compound & space group & case & theory & remark & result & experiment \\
\hline
HgAl4As4Se & #160 & - & PET-OMAD-S+D3(BJ) (machine-learned potential) & - & enthalpy of formation -0.32 eV per atom & - \\
SnGe2SiSe8 & #81 & +1% (100) biaxial strain & hybrid DFT (HSE06) & - & unit-cell parameter c 9.767 Å; volumetric mass density 4.307 g cm⁻³; mean NN distance 2.344 Å; shortest Ge–neighbor distance in the first coordination shell 2.358 Å; longest Ge bond length in the first coordination shell 2.385 Å; out-of-plane strain ε_⊥ for the (100) orientation -0.488 % & - \\
C14 TiCr2 & #194 & - & DFT-PBEsol & - & volume per atom 13.0 A^3/atom & volume = 14.05 Å³/atom (diffraction) \\
scheelite-type YVO4 & #88 & -1.2% (100) biaxial strain & RS-DDH & - & calculated direct gap E_g,dir 4.778 eV & unstrained YVO4 (I41/amd): band gap = 3.8 eV \\
AgBi2S3F & P21/m & - & PET-MAD-S 1.6 (machine-learned potential) & - & modulus of rigidity (Hill average) 12.57 GPa; Young's modulus E in the Hill approximation 33.98 GPa; isotropic Poisson ratio (VRH) 0.352; isotropic aggregate V_P 2.817 km s⁻¹; speed of sound (shear waves, polycrystal) 1.347 km s⁻¹; Debye temperature from elastic constants 161.1 K & - \\
Lu2ZnSi2 & #71 & - & hybrid DFT (HSE06) & - & B_0 92 GPa & - \\
CsCdTlP2 & #12 & - & r²SCAN+D3(BJ) & - & calculated direct gap E_g,dir 0.361 eV & - \\
In4Ga3P5As2 & #160 & constrained to the In4Ga3P5Sb2 lattice & DFT (r2SCAN) & - & mean NN distance 2.660 Å; average nearest-neighbor distance at the 6-coordinate As site 2.921 Å & - \\
ordered MgSe0.125Te0.875 & #25 & uniaxial [010] strain of +4.5%, laterally clamped & DFT (LDA) & - & calculated direct gap E_g,dir 1.648 eV & - \\
Rh4CuAl5 & #123 & -2.4% (001) biaxial strain & HSEsol & doubtful & electronic DOS in a window of about ±0.2 eV centered on the Fermi energy 0.153 states/eV per atom & - \\
Na2InAlSe4 & #82 & - & hybrid DFT (HSE06) & - & average electron effective mass 0.25 m_e & - \\
Ti2RuNi2Si5 & #123 & - & PET-OMat-S (machine-learned potential) & - & enthalpy of formation -0.43 eV per atom & - \\
Fr2AgCl6 & #225 & - & DFT-PBEsol & - & enthalpy of formation -1.02 eV per atom & - \\
Co3Ga2B2 & #65 & - & DFT-PBEsol & - & Debye temperature from elastic constants 447.9 K & - \\
NiCu & #156 & at a pressure of 8 GPa & DFT-PBEsol & - & electronic DOS in a window of about ±0.2 eV centered on the Fermi energy 1.116 states/eV per atom; Fermi-surface average of v_F 2.536 10⁵ m/s; spin polarization near the Fermi level -59.00 %; max. atomic spin moment m_s 0.398 μ_B & - \\
C10H10O2S2 & #15 & +1.5% biaxial strain in (010), no Poisson relaxation & rVV10 & - & E(ε) − E(0) 0.574 meV atom⁻¹; mean in-plane stress σ_∥ (positive = tensile) 0.557 GPa & - \\
Ga3AlN3P & #160 & -1% (0001) biaxial strain & SevenNet-l3i5+D3(BJ) (machine-learned potential) & - & E(ε) − E(0) 2.096 meV atom⁻¹; mean in-plane stress σ_∥ (positive = tensile) -2.667 GPa & - \\
AgAl3In2Se8 & #81 & - & PET-OMat-S (machine-learned potential) & - & volume per atom 27.5 A^3/atom & - \\
PdAu2Sn4 & #166 & - & optB88-vdW & doubtful: it includes the strain energy of another functional's geometry & enthalpy of formation -0.21 eV per atom & - \\
Bi3SbS3 & #11 & +1% (100) biaxial strain & DFT (r2SCAN) & - & longest Sb bond length in the first coordination shell 3.453 Å; out-of-plane strain ε_⊥ for the (100) orientation -0.867 % & - \\
Cs2CeBr6 & #164 & - & PET-OMat-S (machine-learned potential) & without LO-TO splitting & ω_max(Γ) 187 cm-1 & - \\
Sr4MgO5 & #139 & - & hybrid DFT (HSE06) & - & calculated energy gap 4.63 eV & - \\
LuZrSbO6 & #149 & - & hybrid DFT (HSE06) & doubtful: it includes the strain energy of another functional's geometry & enthalpy of formation -2.79 eV per atom & - \\
TaNbWS6 & Cm & - & DFT (LDA) & doubtful & electronic DOS in a window of about ±0.2 eV centered on the Fermi energy 0.331 states/eV per atom & - \\